Simulation summary

* KRhTe2 (space group R3m), Mn substituting for Rh, 1 in 7: r²SCAN lattice constant a 4.106 Å, lattice constant c 23.53 Å, mean distance from the doped site to its 6 nearest neighbours 2.826 Å, change in volume per atom 1.229 %
* Ga2Se5 (space group C2/m), 2D slab, 1-layer: HSE12s computed smallest direct gap 2.555 eV
* (110)-oriented SrCa5Mg4 surface (space group P4/mmm), d_slab = 5.6 Å: SevenNet-l3i5 (machine-learned potential) surface energy 0.30 J/m2
* Cs2TiF6 (space group Fm-3m), (110) surface, 12.7 Å film: HSE surface energy 0.12 J/m2
* (110)-oriented ScAu surface (space group Pm-3m), d_slab = 14.2 Å: HSEsol work function 3.78 eV
* β-dibarium titanate, calcium incorporated on the barium sublattice (8-fold site), 1-in-8 replacement: HSE substitution energy 0.15 eV
* hexagonal close-packed elemental tin: r²SCAN volume 27.0 Å³/atom; vs experiment: Sn (I41/amd): volume = 27.06 Å³/atom (298 K, diffraction)
* (11-20)-oriented NaLiCuF6 surface (space group P312), d_slab = 10.1 Å: HSE (remark: doubtful: it includes the strain energy of another functional's geometry) surface energy -0.02 J/m2